Simulation summary

* MgLaNi2Si2 (P-3m1): r2SCAN formation enthalpy -0.63 eV per atom
* Ag2SnSeTe2 (Cmc21): HSE06 computed direct band gap 0.604 eV
* Rb2TlInBr4 (P2/m): r2SCAN (remark: without LO-TO splitting) ω_max(Γ) 92 cm⁻¹
* rhombohedral KNbO3 (R3m), +1.5% uniaxial strain along [1-100]: PBEsol (remark: without LO-TO splitting) ω_max(Γ) 584 cm⁻¹; vs observed: unstrained KNbO3 (R3m): highest zone-centre phonon = 600 cm⁻¹ (A1(TO) frequency)
* ordered In0.25Al0.75N (R3m), +2.4% (0001) biaxial strain: CHGNet 0.3.0 (machine-learned potential) mean atomic volume 12.3 A^3/atom
* Mg4SSe3 (Pm-3m), -1.5% uniaxial strain along [001], other dimensions held: vdW-DF2 total energy per atom referenced to zero strain 1.633 meV per atom, uniaxial stress (tension positive) -1.648 GPa
* Pd3Pt (I4/mmm), on the lattice of Rh3Pt: r2SCAN mean density of states in a window of roughly ±0.2 eV centred on E_F 1.820 states/eV per atom, Fermi velocity averaged over the Fermi surface 2.895 10⁵ m/s, direction-averaged Drude plasma frequency 7.212 eV, ω_p (basal plane) 7.394 eV, Drude ħω_p (c-axis component) 6.832 eV, direction-averaged ρλ 4.403 10⁻¹⁶ Ω m²
* K3BP2 (C2/c): BEEF-vdW formation enthalpy -0.46 eV per atom